Experiment gives AlPS4 (P222) a volume of 23.99 Å³/atom (diffraction). We ran optB86b-vdW on AlPS4 (P-42m) and found that its cell volume per atom is 26 Å^3/atom.
When Na2TeO3 (P21/c) is measured, the volume is 14.67 Å³/atom (diffraction). We ran r2SCAN+rVV10 on Na2TeO3 (P21/c) and found that its cell volume per atom is 14 Å^3/atom.
We ran r2SCAN+rVV10 on Ca3In2N3 (I4/mmm) and found that its cell volume per atom is 17 Å^3/atom.
When Ra2SrF6 (P-3m1) is calculated with HSE, the cell volume per atom is 20 Å^3/atom.
When Zn4Ti3Mo3O16 (Pmc21) is calculated with r2SCANh, the cell volume per atom is 11 Å^3/atom.
We ran r²SCAN on Lu2Pd2Sn (P4/mbm) and found that its cell volume per atom is 21 Å^3/atom.
When Ta6PtSn (Pm-3) is calculated with r²SCAN, the cell volume per atom is 18 Å^3/atom.
We ran r²SCAN on Li2In (Cmcm) and found that its cell volume per atom is 19 Å^3/atom.
Experimentally, SrZnPF (P4/nmm) has a volume of 18.31 Å³/atom (diffraction). When SrZnPF (P4/nmm) is calculated with r²SCAN, the cell volume per atom is 18 Å^3/atom.
When ordered K0.5Li1.5Hg (P6/mmm) is calculated with r²SCAN, the cell volume per atom is 24 Å^3/atom.
We ran r²SCAN on K2HgBi (I4/mmm) and found that its cell volume per atom is 35 Å^3/atom.
We ran r²SCAN on Li2CaSnSe4 (I-42m) and found that its cell volume per atom is 25 Å^3/atom.
When Zn2Se4O9 (P-1) is calculated with r2SCAN+rVV10, the cell volume per atom is 14 Å^3/atom.
We ran r2SCAN+rVV10 on Li2ZrP2 (P-3m1) and found that its cell volume per atom is 17 Å^3/atom.
When NaPtSb (F-43m) is calculated with r²SCAN, the cell volume per atom is 22 Å^3/atom.
We ran r²SCAN on LuRh2Ge2 (I4/mmm) and found that its cell volume per atom is 17 Å^3/atom.
When CsLa2CuTeS3 (Cmcm) is calculated with r²SCAN, the cell volume per atom is 30 Å^3/atom.
We ran r²SCAN on LiLuSi (P-62m) and found that its cell volume per atom is 19 Å^3/atom.
We ran r2SCAN+rVV10 on Na2CdTe2 (Ibam) and found that its cell volume per atom is 31 Å^3/atom.
When LiLa4AgO8 (Cmmm) is calculated with r²SCAN, the cell volume per atom is 15 Å^3/atom.
When NaLiCu2O4 (P-1) is calculated with r²SCAN, the cell volume per atom is 10 Å^3/atom.
We ran r²SCAN on Li2Pb2Te3 (R-3m) and found that its cell volume per atom is 30 Å^3/atom.
Measurements on BaHgS2 (Pmc21) find a volume of 27.86 Å³/atom (296 K, diffraction). We ran r²SCAN on BaHgS2 (Pmc21) and found that its cell volume per atom is 28 Å^3/atom.
We ran PBE0 on BeP2O4F4 (C2) and found that its cell volume per atom is 17 Å^3/atom.
We ran r2SCAN+U on Cs2MgMnCl6 (Fm-3m) and found that its cell volume per atom is 27 Å^3/atom.
When UHf3C4 (I4/mmm) is calculated with r²SCAN, the cell volume per atom is 13 Å^3/atom.
Measurements on Te (P3121) find a volume of 33.94 Å³/atom (diffraction). When Te (Pm-3m) is calculated with r2SCAN+rVV10, the cell volume per atom is 32 Å^3/atom.
When NaZnAs (Pnma) is calculated with HSE06+D3, the cell volume per atom is 18 Å^3/atom.
We ran r²SCAN on Hf3ON2 (R-3m) and found that its cell volume per atom is 12 Å^3/atom.
We ran r2SCAN+rVV10 on Be(N3)Cl (P1) (no spin) and found that its cell volume per atom is 15 Å^3/atom.
When K2SnS3 (Cmc21) is calculated with r2SCAN+rVV10, the cell volume per atom is 29 Å^3/atom.
When GeOF2 (C2/c) is calculated with r2SCAN+D4, the cell volume per atom is 11 Å^3/atom.